First-principles data

crystal & space group & system & expt. & method & remark & result \\
\hline
HfMgSi$_{2}$O$_{7}$ & C2 & gallium substitutional on silicon (GaSi), substituted fraction x = 1/6 & - & DFT (r2SCAN) & doubtful: it includes the strain energy of another functional's geometry & energy of substitution 5.8 eV \\
strontium zinc aluminum silicide (SrZnAlSi$_{2}$) & P3m1 & - & - & SevenNet-l3i5 (machine-learned potential) & - & formation energy per atom -0.2 eV/atom \\
ordered CuHg$_{0.5}$Zn$_{0.5}$ & Pmmm & (110) slab, 4.3 Å slab & - & DFT (PBEsol) & - & D(E) averaged from about 0.2 eV below to about 0.2 eV above E$_{F}$ 0.433 states/eV per atom \\
Y2Al2GeSi & C2/m & As substituting for Ge, 16.7% As & - & DFT (PBE) & - & D(E) averaged from about 0.4 eV below to about 0.4 eV above E$_{F}$ 0.295 states/eV per atom \\
In4AsP3 & Amm2 & - & - & PET-OMat-S+D3(BJ) (machine-learned potential) & - & formation energy per atom -0.2 eV/atom \\
HfMoN2 & P-6m2 & Cr substituting for Mo, 1 in 9 & - & DFT (PBEsol) & doubtful & D(E) averaged from about 0.4 eV below to about 0.4 eV above E$_{F}$ 0.515 states/eV per atom; total spin magnetic moment of the cell 2.497 Bohr magnetons; maximum local spin moment 1.956 Bohr magnetons \\
cobalt gold antimonide (CoAuSb$_{4}$) & P2/m & (110) slab, 6.3 Å slab & - & DFT (PBEsol) & - & D(E) averaged from about 0.2 eV below to about 0.2 eV above E$_{F}$ 0.491 states/eV per atom \\
Ti-Ru-Al compound Ti$_{2}$RuAl & P4/mmm & - & - & SCAN & - & computed VBM–CBM gap 0.0 eV \\
FeB-type TiSi & Pnma & (100) surface, 9.6 Å film & - & DFT (PBE) & - & work function 2.9 eV \\
HfZrO4 & Pc & neutral Hf-on-Zr antisite, 24-atom cell & - & DFT-LDA & - & computed max. energy gap near E$_{F}$ 3.821 eV; computed HOMO-LUMO energy gap ΔE$_{HL}$ 3.821 eV \\
ε-Fe & - & (0001) slab, 3.8 Å slab & Fe (phase not stated): mean surface energy 2.1 J/m² (generally measured just below melting point) & MEAM (force field) & - & surface energy γ 2.1 J m-2 \\
W-Ag compound W$_{3}$Ag$_{2}$ & Fmmm & - & - & EAM (force field) & - & volume per atom 17 A^3/atom \\
Si$_{8}$C$_{7}$Ge & Pm & neutral silicon vacancy (VSi) (site 4 of 8), 32-site supercell & - & DFT (PBE) & - & average displacement of first-nearest-neighbor atoms away from the defect site 0.305 Å; largest atomic shift in the host crystal 0.454 Å \\
WSSe & R3m & ultrathin sheet, thickness 1 layer & WSSe (R3m): optical gap 1.77 eV (film, 1 layer, 295 K, micro-photoluminescence peak) & PBE+D3(BJ) & - & computed VBM–CBM gap 1.8 eV \\
rhombohedral AlF$_{3}$ & - & - & volume 10.92 Å³/atom (diffraction) & DFT (PBEsol) & - & volume per atom 11 A^3/atom \\
GeBiInTe4 & R3m & sheet, 1 layer & - & rVV10 & doubtful & E$_{vac}$ − E$_{VBM}$ 5.1 eV \\
scandium indium gallium oxide (ScInGa$_{2}$O$_{6}$) & R3 & - & - & DFT (PBE) & - & volume per atom 11 A^3/atom \\
Ni-Fe compound NiFe & P$\bar{6}$m2 & - & NiFe (alloy, Fm-3m): ordered moment 2.6 μB (for Fe, neutron diffuse scattering) & r2SCAN+rVV10 & - & D(E) averaged from about 0.2 eV below to about 0.2 eV above E$_{F}$ 0.690 states/eV per atom; mean Fermi speed 3.915 10⁵ m/s; spin polarization near the Fermi level -62.36 %; maximum local spin moment 2.736 Bohr magnetons \\
strontium aluminum silicide (SrAl$_{2}$Si$_{2}$) & P$\bar{3}$m1 & (10$\bar{1}$1) slab, 9.7 Å slab & - & DFT (r2SCAN) & - & D(E) averaged from about 0.2 eV below to about 0.2 eV above E$_{F}$ 0.036 states/eV per atom \\
PtZrS$_{2}$Se$_{2}$ & Pm & - & - & GLLB-SC & - & hole effective mass (harmonic mean over directions) 0.613 m_0 \\
WSeTe & - & neutral antisite tungsten on the tellurium sublattice (WTe) in a sheet, supercell of 36 atoms at an in-plane biaxial strain of +1.2% & - & DFT-LDA & doubtful & work function 4.8 eV \\
magnesium oxide (MgO) & - & neutral interstitial oxygen ($\mathrm{O_{i}}$), supercell of 54 atoms, under magnesium-rich conditions & - & DFT (r2SCAN) & doubtful: it includes the strain energy of another functional's geometry & ΔE$_{f}$ 8.4 eV \\
ordered MgS$_{0.25}$Se$_{0.75}$ & P$\bar{6}$m2 & (11$\bar{2}$0) slab, 8.9 Å slab & - & DFT (r2SCAN) & - & surface energy γ 0.5 J m-2 \\
Sn$_{4}$GeSi$_{4}$C$_{3}$ & Cm & - & - & DFT (PBE) & - & formation energy per atom 0.5 eV/atom \\
AlIn$_{2}$PAs$_{2}$ & Cm & iron substitutional on aluminum (FeAl), 25% Fe doping & - & DFT (PBEsol) & doubtful: the moment doesn't fit the electron count, so bands are partly filled on this k-mesh & computed HOMO-LUMO energy gap ΔE$_{HL}$ 0.000 eV \\
chalcopyrite MgSnAs2 & I-42d & Al substituting for Sn, 1 in 8 & - & DFT (PBE) & - & computed max. energy gap near E$_{F}$ 0.523 eV; computed HOMO-LUMO energy gap ΔE$_{HL}$ 0.000 eV \\
ordered YAl$_{0.5}$Ga$_{0.5}$O$_{3}$ & R$\bar{3}$ & - & - & PW91 & doubtful: the cell and its end members may not have kept one structure & ΔH$_{mix}$ relative to YAlO$_{3}$ (R$\bar{3}$c) and YGaO$_{3}$ (R$\bar{3}$c) 2.407 meV atom⁻¹ \\
cadmium manganese oxide (Cd$_{2}$Mn$_{3}$O$_{8}$) & P6$_{3}$mc & fluorine substitutional on oxygen (FO) (next to 3 Mn), substituted fraction x = 1/16 & - & PBEsol+U & - & computed max. energy gap near E$_{F}$ 0.437 eV; computed HOMO-LUMO energy gap ΔE$_{HL}$ 0.437 eV \\
ordered Mg$_{0.5}$Zn$_{0.5}$S$_{0.5}$Se$_{0.5}$ & P3m1 & (11$\bar{2}$0) slab, 6.1 Å slab & - & PBEsol+D3(BJ) & - & electron affinity χ 3.5 eV \\
InAl$_{5}$P$_{4}$As$_{2}$ & Cm & - & - & PBE+D3 & doubtful & electron effective mass 0.35 m_0 \\
Mn-Fe-Co-Ni compound MnFeCoNi & Pmm2 & - & - & MEAM (force field) & - & K$_{0}$ 187 GPa \\
Mg2Si & Fm-3m & (110) surface, 4.5 Å film & - & r2SCAN+D3(BJ) & - & electron affinity χ 3.0 eV \\